GeO2 in Cc, No. 9 was studied in PBE (remark: doubtful), where its directional harmonic mean hole mass ⟨1/m_h*⟩⁻¹ equals 4.956 m_0.
HfTi2SiO8 in C2/m (+2% biaxial strain in the (001) plane) was studied in PBE, where its directional harmonic mean hole mass ⟨1/m_h*⟩⁻¹ equals 2.389 m_0, its energy relative to the unstrained structure equals 9.017 meV/atom and its average in-plane stress (tensile positive) equals 7.053 GPa.
HfZrSi2O8 in C222, No. 21 (in the unit cell of HfZrTi2O8) was studied in PBEsol (remark: doubtful), where its directional harmonic mean hole mass ⟨1/m_h*⟩⁻¹ equals 6.936 m_0.
Within PBE, GeSi5C5Sn in R3, No. 146 (-1% (0001) biaxial strain) is found to have a directional harmonic mean hole mass ⟨1/m_h*⟩⁻¹ of 0.586 m_0, an energy relative to the unstrained structure of 3.653 meV/atom and an average in-plane stress (tensile positive) of -4.544 GPa.
Within PBEsol, In2PO5 in P-1 (remark: doubtful) is found to have a directional harmonic mean hole mass ⟨1/m_h*⟩⁻¹ of 2.165 m_0.
Within PBEsol, NaAuO in Cmme, No. 67 (remark: doubtful) is found to have a directional harmonic mean hole mass ⟨1/m_h*⟩⁻¹ of 1.480 m_0.
HfTi3O8 in Cm, No. 8 (at a pressure of 10 GPa) was studied in PBE, where its directional harmonic mean hole mass ⟨1/m_h*⟩⁻¹ equals 1.532 m_0.
Within r2SCAN+rVV10, NaBiZr2O6 in R3 is found to have a directional harmonic mean hole mass ⟨1/m_h*⟩⁻¹ of 3.444 m_0.
Within TASK, cubic PbTiO3 in Pm-3m is found to have a directional harmonic mean hole mass ⟨1/m_h*⟩⁻¹ of 0.503 m_0.
Within WC, alpha-Sr3P2O8 in R-3m, No. 166 is found to have a directional harmonic mean hole mass ⟨1/m_h*⟩⁻¹ of 1.855 m_0.
Cd2MgSeTe2 in P3m1, No. 156 was studied in r2SCAN+rVV10, where its directional harmonic mean hole mass ⟨1/m_h*⟩⁻¹ equals 0.285 m_0.
Within GLLB-SC, GeSiO4 in Fmmm, No. 69 (at a pressure of 16 GPa) (remark: doubtful) is found to have a directional harmonic mean hole mass ⟨1/m_h*⟩⁻¹ of 2.644 m_0.
Within mBJ, Y2Zr2O5Se2 in I4/mmm (at 4 GPa) is found to have a directional harmonic mean hole mass ⟨1/m_h*⟩⁻¹ of 0.630 m_0.
MgLa2O4 in I4/mmm, No. 139 was studied in LDA, where its directional harmonic mean hole mass ⟨1/m_h*⟩⁻¹ equals 1.798 m_0.
Within PBEsol, Sn2GeSiO8 in I-4, No. 82 (+0.8% (110) biaxial strain) (remark: doubtful) is found to have a directional harmonic mean hole mass ⟨1/m_h*⟩⁻¹ of 8.653 m_0.
Within r2SCAN, BaAl2ZrO6 in Imm2 is found to have a directional harmonic mean hole mass ⟨1/m_h*⟩⁻¹ of 1.305 m_0.
SnPt2S6 in P-3m1, No. 164 was studied in GLLB-SC, where its directional harmonic mean hole mass ⟨1/m_h*⟩⁻¹ equals 1.068 m_0.
Sn4GeSeTe4 in R3m, No. 160 (in the unit cell of Pb4GeSeTe4) was studied in PW91, where its directional harmonic mean hole mass ⟨1/m_h*⟩⁻¹ equals 0.141 m_0.
Be2YN2Cl in P-6m2, No. 187 (+0.8% (0001) biaxial strain) was studied in GLLB-SC (remark: doubtful), where its directional harmonic mean hole mass ⟨1/m_h*⟩⁻¹ equals 1.375 m_0.
orthorhombic GeS in Pnma, No. 62 (-1% axial strain in the [001] direction) was studied in GLLB-SC (remark: doubtful: the k-points may have missed a band edge, or a crossing of bands), where its directional harmonic mean hole mass ⟨1/m_h*⟩⁻¹ equals 0.564 m_0. As measured, unstrained GeS (orthorhombic layered, Pnma) has a hole mass of 1.59 m_e (along b, 77 K, ARPES).
Within PBE, Sc3Ga2AlN6 in P3m1, No. 156 (remark: doubtful) is found to have a directional harmonic mean hole mass ⟨1/m_h*⟩⁻¹ of 6.258 m_0.
Within r2SCAN, ZnCdIn4Se8 in C2, No. 5 (-0.5% axial strain in the [001] direction) is found to have a directional harmonic mean hole mass ⟨1/m_h*⟩⁻¹ of 0.338 m_0, an energy relative to the unstrained structure of 0.129 meV/atom and an axial stress under uniaxial loading (tensile positive) of -0.247 GPa.
LiAgF2 in Cm, No. 8 (-0.8% axial strain in the [100] direction) was studied in AM05 (remark: doubtful), where its directional harmonic mean hole mass ⟨1/m_h*⟩⁻¹ equals 3.836 m_0.
GeSi4C7 in P-6, No. 174 (strained +0.75% in shear between [11-20] and [1-100]) was studied in GFN1-xTB (tight binding) (remark: doubtful), where its directional harmonic mean hole mass ⟨1/m_h*⟩⁻¹ equals 0.623 m_0.